DFT results

* CaMgVI6 in P312: r²SCAN+D3(BJ) cell volume per atom 35.8 A^3/atom
* GaAl3As3Sb in P3m1, -2.4% biaxial strain in the (0001) plane: GGA-PBEsol computed bandgap energy 0.18 eV
* CaScSb in I4/mmm, #139: r²SCAN heat of formation -0.97 eV per atom
* Ra$_{2}$ZrSnO$_{6}$ in Fm$\bar{3}$m, #225: r²SCAN+D3(BJ) orientationally averaged electronic relative permittivity ε$_{r}$,∞ 4.378, directionally averaged long-wavelength refractive index 2.092, optical anisotropy Δn (n$_{e}$ − n$_{o}$) 0.000
* LuInF$_{4}$ in C2/c, #15: r²SCAN lattice parameter a 13.57 angstrom, cell parameter along the b axis 5.442 angstrom, lattice parameter c 6.016 angstrom, mass density 5.700 g/cm^3, average distance from each atom to its closest neighbor 2.176 angstrom, conventional-cell β 106.5 deg
* B2 CoAl in Pm$\bar{3}$m, #221, +4.5% shear deformation between [001] and [110]: PBEsol+DMFT largest long-lived d-shell local moment in the paramagnetic state 0.143 Bohr magnetons, largest unscreened (instantaneous) d-shell local moment 1.314 Bohr magnetons, quasiparticle mass enhancement 1.378
* LaFClI in R3m: HSE06+D3 (remark: without LO-TO splitting) highest phonon wavenumber at q = 0 (without LO–TO splitting) 300 cm^-1
* Cd3HgTe4 in Amm2: GGA-PBEsol heat of formation -0.27 eV per atom
* SnS$_{2}$ in Fd$\bar{3}$m, #227, -1.2% axial strain in the [001] direction: GGA-PBEsol strain energy 0.510 meV/atom, uniaxial normal stress (compression negative) -0.582 GPa
* Mo$_{2}$PtCu in Pmm2, #25: GGA-PBEsol (remark: without LO-TO splitting) highest phonon wavenumber at q = 0 (without LO–TO splitting) 238 cm^-1
* Ga$_{4}$N$_{3}$P in Cm, #8: r²SCAN heat of formation -0.39 eV per atom
* In$_{2}$AlGa$_{3}$As$_{6}$ in P1, #1: PBE0 computed bandgap energy 1.78 eV
* Ba2BiTaO6 in C2/m: GGA-PBEsol (remark: without LO-TO splitting) highest phonon wavenumber at q = 0 (without LO–TO splitting) 759 cm^-1
* YTiInGa in F$\bar{4}$3m, #216: r²SCAN+D3(BJ) (remark: not the ground state) electronic DOS in a window of about ±0.2 eV centered on the Fermi energy 0.627 states/eV per atom, average v$_{F}$ 4.362 10⁵ m/s, spin polarisation in the vicinity of the Fermi level 32.33 %, highest spin magnetic moment among all atomic sites 1.480 Bohr magnetons
* ordered PbS$_{0.8}$Se$_{0.2}$ in R3m, #160: HSE computed bandgap energy 1.97 eV
* AuCu in P$\bar{6}$m2, #187: GGA-PBEsol cell volume per atom 14.5 A^3/atom [observed: AuCu (P4/mmm): volume 14.39 Å³/atom (diffraction)]
* Hf$_{3}$Zn in P4/mmm, #123: GGA-PBEsol electronic DOS in a window of about ±0.2 eV centered on the Fermi energy 0.980 states/eV per atom, average v$_{F}$ 3.129 10⁵ m/s, Hill-averaged shear modulus G$_{H}$ 52.41 GPa, Hill-averaged Young's modulus 136.6 GPa, elastic stiffness constant C$_{11}$ 183.3 GPa, elastic stiffness constant C$_{12}$ 63.45 GPa
* Be$_{2}$Si$_{2}$Bi$_{3}$Sb in C2, #5: PET-OMAD-S (machine-learned potential) v$_{t}$ (polycrystal) 2.101 km/s, Debye temperature Θ$_{D}$ from the average sound velocity 234.6 K
* CuSbS in Pnma, #62: r²SCAN (remark: without LO-TO splitting) highest phonon wavenumber at q = 0 (without LO–TO splitting) 334 cm^-1
* Mg$_{2}$Ge$_{2}$PBi$_{3}$ in C2, #5: SOGGA (remark: without LO-TO splitting) highest phonon wavenumber at q = 0 (without LO–TO splitting) 356 cm^-1
* Mg$_{6}$HgSe$_{3}$Te$_{4}$ in R3m, #160: r²SCAN+SOC (remark: doubtful: it includes the strain energy of another functional's geometry) heat of formation -1.07 eV per atom
* ordered Mg$_{0.5}$Zn$_{0.5}$O in C2/m, #12, -2% axial strain in the [010] direction: DFT-LDA cell volume per atom 9.1 A^3/atom
* LaYTa$_{2}$O$_{8}$ in P2, #3: MGGAC direction-averaged hole mass m$_{h}$ (harmonic mean) 2.157 m_0
* HfTiTaN$_{3}$ in I4mm, #107: GGA-PBEsol cell volume per atom 10.5 A^3/atom
* Hf$_{3}$S$_{4}$Te$_{2}$ in C2/m, #12, -2% (100) biaxial strain: HISS computed bandgap energy 0.00 eV
* K$_{3}$AgCl$_{4}$ in Cmmm, #65: r²SCAN+D4 (remark: without LO-TO splitting) highest phonon wavenumber at q = 0 (without LO–TO splitting) 201 cm^-1
* K$_{5}$LiO$_{2}$Po in P4/mmm, #123: r²SCAN+D3(BJ)-ATM direction-averaged hole mass m$_{h}$ (harmonic mean) 2.202 m_0
* LaRu$_{2}$SiP in I4mm, #107: r²SCAN electron-phonon resistivity at 300 K 26.3 μΩ-cm
* Ga$_{2}$Se$_{3}$ in I4$_{1}$md, #109: GGA-PBEsol cell volume per atom 27.5 A^3/atom [observed: Ga2Se3 (Cc): volume 24.56 Å³/atom (diffraction)]
* AlVO4 in Cmcm: PET-OMAD-S (machine-learned potential) cell volume per atom 10.8 A^3/atom
* Sr$_{2}$NH in R3m, #160: r²SCAN cell volume per atom 20.0 A^3/atom
* FeCu$_{4}$S$_{4}$ in I$\bar{4}$2m, #121, +1% axial strain in the [001] direction: GGA-PBEsol min. optical phonon freq. at Γ (imag. as negative) 84.71 cm^-1